Calculated properties

At the AM05 level, a tin atom occupying a gallium lattice site (Sn_Ga) in Ca2GaAl2 (space group No. 12) (1 out of 6) (remark: doubtful: it includes the strain energy of another functional's geometry) shows a ΔE_sub of 0.0 eV. At the WC level, the (111) surface of Se (selenium) (space group No. 221) (slab thickness = 16.1 Å) shows a γ_surf of 0.5 J/m². Experimentally, Se (P3121) has a mean surface energy of 0.291 J/m² (sessile drop). At the DD-r²SCANH level, a chromium atom occupying a bismuth lattice site (Cr_Bi) in Bi2Si3O9 (space group No. 176) (1 out of 4) shows a calculated widest DOS gap near the Fermi level E_F of 5.874 eV, a calculated electronic gap between occupied and empty levels of 5.874 eV, a total spin moment per cell of 3 μB and a largest local magnetic moment (spin contribution) of 2.550 μB. According to r2SCAN, RbCl (space group R3m) has a cell parameter a of 4.560 Å and a c of 24.06 Å. According to r2SCAN, MoMnFeAl(110) surface (space group No. 216) (slab thickness = 4.1 Å) (remark: doubtful) has a γ_surf of 2.1 J/m². According to r2SCAN, a neutral B vacancy (3-fold site) in Mn3AlB4 (space group Pmmm) (32-atom cell) has an electronic density of states near the Fermi level (within about 0.4 eV) of 0.547 states/eV per atom and a spin polarization P close to the Fermi level of -12.71 %. According to SOGGA11, Cu2In5GaP4S4 (space group I-42m) has a cell volume per atom of 23 Å^3/atom. According to r2SCAN, Cu2AlTeSe2(110) surface (space group No. 36) (slab thickness = 11.9 Å) has an electronic density of states near the Fermi level (within about 0.2 eV) of 0.610 states/eV per atom. According to r²SCAN+D3(BJ)-ATM, a neutral Ge-on-Ti antisite in TiPdGe (space group F-43m) (24-atom cell, from the pure elements) has an E_f of 2.5 eV. According to HISS, an isolated sheet of Mo2SSe2Te (space group No. 8) (number of layers: 2) (remark: doubtful) has a CBM depth below vacuum of 4.0 eV. At the HISS level, a neutral Ca-on-In antisite in Ca4Zn3In (space group I4/mmm) (32-atom cell) shows an electronic density of states near the Fermi level (within about 0.4 eV) of 0.531 states/eV per atom. According to HSE06, Ti2TaFe(110) surface (space group No. 123) (slab thickness = 10.5 Å) (remark: doubtful: it includes the strain energy of another functional's geometry) has a γ_surf of 2.5 J/m². At the PBEsol level, Nb4CoAs (space group No. 124) (remark: without LO-TO splitting) shows a maximum zone-center phonon frequency (no LO-TO splitting) of 316 cm⁻¹. At the r2SCAN level, MgV2O4 (space group No. 141) shows a largest local magnetic moment (spin contribution) of 1.562 μB. Experiment gives it an ordered moment of 0.7 μB (for V, neutron diffraction). According to rev-vdW-DF2, PdSeICl (space group No. 2) has a cell volume per atom of 26 Å^3/atom. According to rev-vdW-DF2, a phosphorus atom occupying a boron lattice site (P_B) in LaOs2B2 (space group No. 70) (1 out of 12) has an electronic density of states near the Fermi level (within about 0.4 eV) of 0.385 states/eV per atom. At the r2SCAN level, an antimony atom occupying a lead lattice site (Sb_Pb) (site 2 of 4) in Pb4SnSe4Te (space group No. 8) (1 out of 12) shows a cell parameter a of 7.543 Å, a lattice parameter b of 4.387 Å, a c of 18.32 Å, a mean distance between the dopant and its 6 nearest neighbours of 2.976 Å and a per-atom volume change ΔV/V_0 of -0.149 %. At the BEEF-vdW level, a phosphorus atom occupying a boron lattice site (P_B) in Ti2TaB6 (space group No. 191) (1 out of 18) shows an electronic density of states near the Fermi level (within about 0.4 eV) of 0.287 states/eV per atom. At the vdW-DF-cx level, Mn substituting for Ni in ScNi4Ga (space group F-43m) (1 in 16) shows an electronic density of states near the Fermi level (within about 0.4 eV) of 0.757 states/eV per atom, a spin polarization P close to the Fermi level of -1.78 %, a total spin moment per cell of 3.298 μB and a largest local magnetic moment (spin contribution) of 2.691 μB. At the PBEsol level, a lanthanum atom occupying an yttrium lattice site (La_Y) (next to 2 Au and 4 Se) in Y5AuSe4 (space group No. 87) (1 out of 20) shows a ΔE_sub of 0.0 eV. At the r²SCAN+SOC level, CaSn2S3(110) surface (space group No. 139) (slab thickness = 5.7 Å) (remark: doubtful: the reference from which the result counts may be unsound) shows a γ_surf of 0.1 J/m². According to HSE06, the (11-20) surface of Co4ZnGa3 (space group R-3m) (4.0 Å film) has a calculated band gap E_g of 0.0 eV. At the PBEsol level, Zr4PtGa(101) surface (space group No. 124) (slab thickness = 6.3 Å) shows an electronic density of states near the Fermi level (within about 0.2 eV) of 1.265 states/eV per atom. According to PBEsol0, MgGa4O7 (space group No. 15) has a calculated widest DOS gap near the Fermi level E_F of 5.132 eV and a calculated electronic gap between occupied and empty levels of 5.132 eV.